Computed values

[LAK] CrCo2PdN (space group P4/mmm), +2.4% uniaxial strain along [001]: DOS within ~0.2 eV of EF = 0.483 states/eV per atom, degree of spin polarisation around EF = 15.47 %, maximum local spin moment = 3.258 Bohr magnetons, ΔE vs. the undeformed cell = 3.185 meV atom⁻¹, uniaxial stress (+ tensile, − compressive) = 4.017 GPa
[r2SCAN] MoNi3 (space group R-3m), on the lattice of MoPd3: DOS within ~0.2 eV of EF = 1.310 states/eV per atom, Fermi velocity averaged over the Fermi surface = 3.033 10⁵ m/s
[r2SCAN] B2 FeAl, +1.6% biaxial strain in the (111) plane (remark: doubtful: the cell's symmetry or starting geometry may have kept it from a lower structure): DOS within ~0.2 eV of EF = 0.737 states/eV per atom, Fermi velocity averaged over the Fermi surface = 4.380 10⁵ m/s, degree of spin polarisation around EF = -60.00 %, maximum local spin moment = 2.271 Bohr magnetons, ΔE vs. the undeformed cell = -24.79 meV atom⁻¹, average in-plane stress (σxx + σyy)/2 (tensile > 0) = -2.748 GPa; vs experiment: unstrained FeAl (Pm-3m): ordered moment 0 μB (for Fe)
[r2SCAN+SOC] orthorhombic CaIrAlSn (space group Cmc2_1, No. 36), at 2 GPa: DOS within ~0.2 eV of EF = 0.419 states/eV per atom
[PBEsol] tetragonal HfMn2As2 (space group I4/mmm, No. 139), +1% biaxial strain in the (110) plane: DOS within ~0.2 eV of EF = 0.851 states/eV per atom, ΔE vs. the undeformed cell = 2.287 meV atom⁻¹, average in-plane stress (σxx + σyy)/2 (tensile > 0) = 2.376 GPa
[HSE06] trigonal Ru2Mn (space group P-3m1, No. 164) (remark: not the ground state): DOS within ~0.2 eV of EF = 0.769 states/eV per atom, degree of spin polarisation around EF = -29.88 %, maximum local spin moment = 3.856 Bohr magnetons
[PBEsol] InBP2 (space group P3m1), -0.75% biaxial strain in the (0001) plane: DOS within ~0.2 eV of EF = 0.182 states/eV per atom, ΔE vs. the undeformed cell = 1.199 meV atom⁻¹, average in-plane stress (σxx + σyy)/2 (tensile > 0) = -1.260 GPa
[HSE06] orthorhombic KCaNb2O6 (space group Cmmm, No. 65): DOS within ~0.2 eV of EF = 0.137 states/eV per atom
[HSE06] trigonal PtHfMoS6 (space group P3m1, No. 156): DOS within ~0.2 eV of EF = 0.095 states/eV per atom
[SCAN+rVV10] monoclinic Ni3S (space group C2/m, No. 12), +1.8% shear strain between [010] and [100]: DOS within ~0.2 eV of EF = 0.922 states/eV per atom
[HSE06] L12 Pt3In, -0.8% uniaxial strain along [110]: DOS within ~0.2 eV of EF = 0.522 states/eV per atom, Fermi velocity averaged over the Fermi surface = 5.670 10⁵ m/s
[r2SCAN] hexagonal PtNi7 (space group P-6m2, No. 187): DOS within ~0.2 eV of EF = 1.417 states/eV per atom, degree of spin polarisation around EF = -78.94 %, maximum local spin moment = 0.816 Bohr magnetons, μ_orb of the most magnetic element = 0.048 Bohr magnetons
[HSE12] MoSi2-type Cr2Al, -1% uniaxial strain along [100]: DOS within ~0.2 eV of EF = 0.388 states/eV per atom, Fermi velocity averaged over the Fermi surface = 5.667 10⁵ m/s
[r2SCAN] tetragonal Bi2S2Te (space group I4/mmm, No. 139): DOS within ~0.2 eV of EF = 0.363 states/eV per atom
[OFR2] tetragonal Ce2Se2BrCl (space group P-4m2, No. 115) (remark: doubtful: the average over energy may be far from the value at the Fermi level itself, and can even change the other way): DOS within ~0.2 eV of EF = 1.748 states/eV per atom
[HSE06] Ba3SrMg4 (space group P4/mmm), +3% uniaxial strain along [001], other dimensions held: DOS within ~0.2 eV of EF = 0.704 states/eV per atom